Calculated properties

1. Ge₅S₂Te₃ in Cm, #8, neutral sulfur vacancy (site 1 of 2), 30-atom cell, from the pure elements: DFT-LDA (remark: doubtful: it includes the strain energy of another functional's geometry) formation enthalpy 2.55 eV
2. wurtzite CdTe in P63mc, (10-10) surface, 12.1 Å film: DFT (PBE) calculated minimum direct band gap 1.200 eV [observed: CdTe (P63mc): band gap 1.47 eV (film, UV-Vis absorption)]
3. Rh: vdW-DF-C09 cell volume per atom 13.6 Å³ per atom [observed: volume 13.75 Å³/atom (diffraction)]
4. Ga2Al2PAs3 in P3m1: DFT (PBE) a-axis length 4.007 Å, cell length c 13.18 Å
5. Ag(111) slab, 9.4 Å film: WC density of states within about 0.2 eV of the Fermi energy 0.293 states/eV per atom
6. greenockite (CdS), neutral cadmium vacancy, 36-atom cell, S-rich: PBE+D3(BJ) (remark: doubtful: it includes the strain energy of another functional's geometry) formation enthalpy 2.55 eV
7. Fe2B in I4/mcm, neutral H interstitial, 24-atom cell: DFT (PBEsol) density of states within about 0.4 eV of the Fermi energy 0.829 states/eV per atom, DOS spin polarization near E_F -7.57 %, net spin magnetic moment per cell 25.47 μ_B, largest atomic spin magnetic moment 1.710 μ_B
8. TaNbN₂(11-20) slab in P-6m2, #187, 5.9 Å film: DFT (PBEsol) E_surf 2.88 J/m2
9. BaMn₂P₂ in I4/mmm, #139: PET-OMat-S (machine-learned potential) cell volume per atom 18.6 Å³ per atom
10. In₅P₂AsSb₂ in R3m, #160: DFT (PBEsol) formation energy per atom -0.10 eV atom⁻¹
11. InScZnO4 in R3m, neutral In-on-Zn antisite, 49-atom cell: DFT (PBEsol) average nearest-neighbor outward relaxation at the defect site 0.083 Å, largest displacement magnitude among host-lattice atoms 0.135 Å
12. Mg₂Zn₃S₅ in Cm, #8, substitutional arsenic on the sulfur site (site 1 of 5), 1 in 15: r2SCAN meta-GGA net spin magnetic moment per cell 1 μ_B, largest atomic spin magnetic moment 0.295 μ_B
13. δ-GaSe in P63mc, sheet, 1 layer: DFT-LDA electron effective mass 0.14 m_0
14. NiAs-type CrTe in P63/mmc: HSE06 hybrid DFT net magnetic moment μ 2.00 μB/atom [observed: saturation moment per atom 1.25 μB (0 K)]
15. Ga₂AlN₃ in P3m1, #156: HSE06@PBE calculated minimum direct band gap 3.646 eV [observed: Ga2AlN3 (alloy, P63mc): band gap 4.09 eV (film, photoluminescence peak)]
16. Mn₃Si(110) slab in Fm-3m, #225, 7.9 Å film: DFT (PBEsol) (remark: doubtful: the run may have ended in a false, metastable or unconverged electronic or spin state) work function 4.82 eV
17. Ga₂AlAs₃ in Imm2, #44: DFT (PBE) a-axis length 4.076 Å, b 12.21 Å, cell length c 5.750 Å, density ρ 4.539 g/cm3, average nearest-neighbor distance ⟨d_NN⟩ 2.488 Å, separation of the closest pair of atoms 2.483 Å
18. RbKCu₆S₄ in Cm, #8: DFT (PBEsol) mean bond length at the K site for 17-fold coordination 3.524 Å, mean bond length at the Rb site for 17-fold coordination 3.531 Å
19. GaAl₄As₄Sb in Cm, #8, neutral aluminum vacancy (site 2 of 4), 30-atom cell: HSE06 hybrid DFT calculated width of the largest electronic gap close to E_F 0.587 eV, calculated energy separation between the highest filled and lowest empty states 0.000 eV, net spin magnetic moment per cell 0.998 μ_B, largest atomic spin magnetic moment 0.085 μ_B
20. Zr₃Cu₂Pd₂Si₂ in Amm2, #38: SevenNet-l3i5 (machine-learned potential) modulus of rigidity (Hill average) 44.30 GPa, Young's modulus (Voigt–Reuss–Hill average) 120.4 GPa, ω_max(Γ) of the simulation cell 326.5 cm-1, energy of mixing ΔE_mix (reference states: Zr₃Cu₄Si₂ and Zr₃Pd₄Si₂, both in space group P31m) -31.28 meV per atom
21. ZrSe2 in P-3m1, P substituting for Se, under +0.75% of biaxial strain in the (0001) plane, 1 in 18: PBE+D3(BJ) a-axis length 3.768 Å, cell length c 5.962 Å, average bond length at the dopant site (3 nearest neighbors) 2.546 Å, change in average atomic volume -1.010 %
22. HfTiO4 in I41md: r2SCAN meta-GGA cell volume per atom 11.4 Å³ per atom
23. MgGeN₂(11-20) slab in P3m1, #156, 6.5 Å film: DFT (PBE) average nearest-neighbor distance ⟨d_NN⟩ 1.862 Å, height difference between the highest and lowest nuclei in the film 5.262 Å, separation of the closest pair of atoms 1.743 Å
24. MnP-type NiSi(001) slab in Pnma, #62, 5.6 Å film: DFT-LDA E_surf 2.46 J/m2
25. MgZnO₂ in P4/mmm, #123: DFT (PBE) bulk elastic modulus 159 GPa
26. vacancy-ordered double perovskite Cs2SnCl6 in Fm-3m, (111) surface, 12.4 Å film: HSE06@PBE conduction band minimum below the vacuum level 3.60 eV
27. GeSiO4 in C2221, (110) surface, 10.2 Å film: DFT-LDA calculated minimum direct band gap 4.215 eV
28. bcc Fe in Im-3m, #229, substitutional nickel impurity, 1 in 32: DFT (PBEsol) a-axis length 2.790 Å, average bond length at the dopant site (8 nearest neighbors) 2.428 Å, change in average atomic volume 0.334 %
29. geikielite (MgTiO₃), (11-20) slab, 10.1 Å film: MACE-MPA-0 (machine-learned potential) E_surf 1.20 J/m2
30. AgCuAl₄ in Cmme, #67: PET-MAD-S 1.6 (machine-learned potential) cell volume per atom 15.9 Å³ per atom
31. Pt2GeSi in Pmn21, (100) surface, 5.5 Å film: PET-MAD-S 1.6 (machine-learned potential) E_surf 1.42 J/m2
32. ZnSiN2 in P3m1, Sb substituting for Si, under +1.2% of biaxial strain in the (0001) plane (on the ordered crystal's own axes), 1 in 9: DFT-LDA calculated width of the largest electronic gap close to E_F 0.827 eV, calculated energy separation between the highest filled and lowest empty states 0.000 eV